DFT-PBE gives the (001) face of monoclinic Cu$_5$Au [P2/m] (19.3 Å thin film) a workfunction of 4.77 eV.
DFT-PBE predicts that the (001) face of lacunar spinel GaMo$_4$S$_8$ [F$\bar{4}$3m] (4.9 Å thin film) has a surface energy σ of 0.41 J/m².
vdW-DF2 predicts that tetragonal AlCoRhTi [P4mm] has a density of states within about 0.4 eV of the Fermi energy of 0.704 states/eV per atom.
DFT-r2SCAN predicts that the (110) face of chalcopyrite zinc germanium arsenide (10.2 Å thin film) (remark: doubtful: it includes the strain energy of another functional's geometry) has a surface energy σ of 0.71 J/m².
DFT-PBEsol predicts that the (110) face of orthorhombic GeSi$_3$ [Pmn2$_1$] (d$_{slab}$ = 10.4 Å, hydrogen termination) has a nucleus-to-nucleus film thickness excluding hydrogen atoms of 9.628 Å and a shortest distance between non-H atoms of 2.339 Å.
DFT-PBEsol predicts that neutral Vac$_\text{Sc}$ (site 1 of 2) in tetragonal InSc$_2$YN$_4$ [I$\bar{4}$m2] (-0.75% biaxial strain in the (001) plane, 40-atom supercell) (remark: doubtful: the moment doesn't fit the electron count, so bands are partly filled on this k-mesh) has a net spin magnetic moment per cell of 1.295 μ_B and a largest atomic spin magnetic moment of 0.325 μ_B.
DFT-PBEsol gives a free-standing 2D crystal of Ge$_2$TeS an electron affinity of 3.43 eV.
PBE+D3(BJ) gives a free-standing 2D crystal of trigonal ReSSe [P$\bar{3}$m1] (4-layer stack) a density of states within about 0.2 eV of the Fermi energy of 0.663 states/eV per atom.
DFT-PBEsol gives the (0001) surface of Cu3Sn [P63/mmc] (8.6 Å film) a workfunction of 4.50 eV.
DFT-PBEsol predicts that TiNiTaCo6Al3 [Pmm2] has a formation enthalpy of -0.33 eV per atom.
DFT-PBEsol predicts that the (001) face of cubic tin(IV) sulfide (SnS$_2$) [Fd$\bar{3}$m] (10.4 Å thin film) has an ionisation energy of 5.98 eV. As measured, SnS2 (2H polytype, hexagonal layered, P-3m1) has an ionisation energy of 6.44 eV (single crystal, (001) face, 300 K, XPS valence band and secondary electron cut-off).
LAK gives wurtzite AlN [P63mc] (remark: doubtful: it includes the strain energy of another functional's geometry) a formation enthalpy of -1.61 eV per atom. Experiment gives AlN (P63mc) a formation enthalpy of -76.1 kcal/mol (298 K, dissociation pressure).